formula, symmetry, system, method, result, experiment
orthorhombic FeGe2Li2O6, "Fdd2, No. 43", -, r2SCAN meta-GGA, magnetic moment 0.4 μB per atom, -
α-cristobalite O2Si, -, -1.5% [001] uniaxial strain, non-SCC DFTB (tight binding), "energy relative to the unstrained cell 0.350 meV/atom; uniaxial stress, positive in tension -0.551 GPa", -
monoclinic AsIn3PSb, "Pm, No. 6", -, MACE-MPA-0 (machine-learned potential), bulk modulus 50 GPa, -
CuGaO2, R3m, -1.2% biaxial strain in the (10-10) plane, DFT-LDA, volume 11 Å³ per atom, unstrained CuGaO2 (R-3m): volume = 11.32 Å³/atom (diffraction)